DFT results

formula, space group, case, functional, remark, result, expt.
scandium selenide (ScSe2), C2/m, -, DD-r2SCANH with spin-orbit coupling, -, theoretical E_gap 0.99 eV, -
siliceous ferrierite (silica), Immm, -, DFT-r2SCAN, -, formation energy from the elements -3.00 eV atom⁻¹, "SiO2 (alpha quartz, P3121): formation enthalpy = -910.94 kJ/mol"
Bi3AsTe2, C2/c, "neutral Bi vacancy, Bi-rich", r2SCAN+rVV10, -, formation energy E_f -0.34 eV, -
scandium nickel phosphide (Sc2Ni3P4), P-4m2, -, DFT-r2SCAN, -, net spin moment 0.00 μB/atom, -
Cu2MgSiSe4, Pmn21, -, DFT-r2SCAN, -, volume per atom 21.9 Å³/atom, "volume = 21.98 Å³/atom (293 K, diffraction)"
scandium titanium nitride (ScTi4N6), Cmcm, single tungsten impurity atom, DFT-r2SCAN, -, ΔH_sol(W) -0.95 eV; ΔH_sol(W) at saturation 0.45 eV; volume change per W solute atom 1.1 Å³, -
ordered MgTe0.25Se0.75, P-43m, -, DFT-HSE06, -, theoretical E_gap 3.02 eV, -
Bi3Te2S2, C2/m, (3 1 -1) facet, r2SCAN+rVV10, perhaps lowered by a distortion, surface energy per unit area 0.21 J m⁻², -